DFT results

## MgGeNb2O8 [Cm, No. 8], neutral oxygen vacancy (VO) (site 2 of 8), supercell size: 36 atoms
HSE06 results
mean outward shift of the defect site's first shell of neighbours: -0.058 Å
largest shift of a host atom: 0.289 Å

## (100) TiPtAuCu surface [I-4m2, No. 119], film 7.8 angstroms in thickness
HSE06 results
remark: doubtful: it includes the strain energy of another functional's geometry
surface energy: 1.90 J/m2

## In2B2PAs3 [Cm]
PET-OMat-S (machine-learned potential) results
formation energy: 0.17 eV/atom

## LaCuS2 [P21/c, No. 14], selenium at the sulfur position (SeS) (3-fold site), substitution level 1/16
HSE06 results
remark: doubtful: it includes the strain energy of another functional's geometry
substitution energy: 0.19 eV

## Ba5Pt2In [Fmmm], neutral Ba vacancy (14-fold site), 32-atom cell
rev-vdW-DF2 results
density of states within about 0.4 eV of the Fermi level: 0.745 states/eV per atom

## Ga2Te5 [I4/m, No. 87], scandium at the gallium position (ScGa), substitution level 1/8
HSE06 results
theoretical widest gap near the Fermi level: 1.644 eV
theoretical gap between filled and empty levels: 1.644 eV
experiment: Ga2Te5 (I4/m): smallest direct gap 1.36 eV (film, optical absorption corrected for scattering)

## Ba2Au3Ge [Pmm2, No. 25], neutral gold vacancy (VAu) (next to 1 Au and 2 Ge), 24 atoms per supercell, pure elements as reference
HSE06 results
remark: doubtful: it includes the strain energy of another functional's geometry
formation energy: 1.26 eV

## (001) PdHg surface [P213, No. 198], film 13.0 angstroms in thickness
r2SCAN results
mean distance to the nearest neighbour: 2.720 Å
distance between the film's outermost nuclei: 11.27 Å
shortest distance between two atoms: 2.698 Å